With DFT-PBEsol, we obtain for the (101̄1) facet of NaHg₂ in P6/mmm (thickness t = 10.7 Å) an electron work function of 3.40 eV.

Calculations on a 2D form of InGaS₂ in R3m (1L) with PBE+D3(BJ) yield a mean nearest-neighbor separation of 2.444 Å, a vertical distance between the top and bottom atoms of 4.950 Å and a lattice parameter a of 3.721 Å.

With GFN1-xTB (tight binding), we obtain for Si4Ge3C in P-43m a polycrystalline longitudinal elastic wave velocity vl of 6.657 km/s, a shear sound speed (polycrystalline) of 3.573 km/s and a Debye temperature from elastic constants of 441.4 K.

Calculations on the point defect As_Sb⁰ in Al₃As₂Sb in P3m1 (relative to the pure elements, supercell of 54 atoms) with DFT-PBEsol yield a ΔEf of -0.79 eV.

With DFT-PBE, we obtain for a 2D form of GaS an E_vac − E_VBM of 6.27 eV.

As measured, bulk AlAs (F-43m) has a band gap of 2.16 eV. Calculations on the (110) facet of AlAs (thickness t = 10.0 Å) with PBE+D3(BJ) yield a theoretical band gap of 0.86 eV.

With hybrid DFT (HSE06), we obtain for luzonite AlGa3As4 in P-43m (remark: doubtful: it includes the strain energy of another functional's geometry) a mixing energy relative to AlAs and GaAs in the F4̄3m structure of 2.026 meV/atom.

With DFT (r2SCAN), we obtain for Nb substituting for Zr (15-fold site) in Zr2TiPtSi4 in Pm (25% Nb) a density of electronic states g(E) within roughly 0.4 eV on either side of the Fermi level of 0.481 states/eV per atom.

With DFT (LDA), we obtain for the point defect Br_Te (next to 3 Au and 1 In) in AuInTe₂ in R3m (1 out of 14) a density of electronic states g(E) within roughly 0.4 eV on either side of the Fermi level of 0.229 states/eV per atom.

With PET-OMAD-S (machine-learned potential), we obtain for Li₂AlBS₄ in I4̄ a shear sound speed (polycrystalline) of 3.346 km/s and a Debye temperature from elastic constants of 432.4 K.

With PBE+D3(BJ), we obtain for Sn2STe2Se in P2/m a density ρ of 6.056 g/cm³, a mean nearest-neighbor separation of 2.778 Å, a lattice parameter a of 6.826 Å, a unit-cell parameter b of 3.921 Å, a lattice parameter c of 12.37 Å and a ∠(a, c) of the conventional cell of 91.91 deg.

With DFT-PBEsol, we obtain for the point defect Ta_W in W₂MoN₃ in P6̄m2 (1 out of 8) a substitution energy E_sub of -2.20 eV.

With DFT-PBE, we obtain for the point defect Ga_Al⁰ in Ga₃AlN₄ in C2/m (supercell size: 32 atoms) a mean outward relaxation of the nearest neighbours around the defect of 0.042 Å and a maximum displacement of a host atom from its unrelaxed position of 0.045 Å.

Calculations on a neutral Ni vacancy (site 2 of 2) in NiP2O6 in C2/c (36-atom cell) with LDA+U yield a net μ_spin per cell of 6 Bohr magnetons and a largest on-site spin moment of 1.873 Bohr magnetons.

Calculations on the point defect Sb_Rh in rutile-type RhO₂ (1 out of 8) with DFT-PBE yield a density of electronic states g(E) within roughly 0.4 eV on either side of the Fermi level of 0.520 states/eV per atom.

With DFT-PBE, we obtain for the (110) facet of ZrCu₂Cd in Fm3̄m (thickness t = 4.5 Å) a surface energy of 1.28 J/m².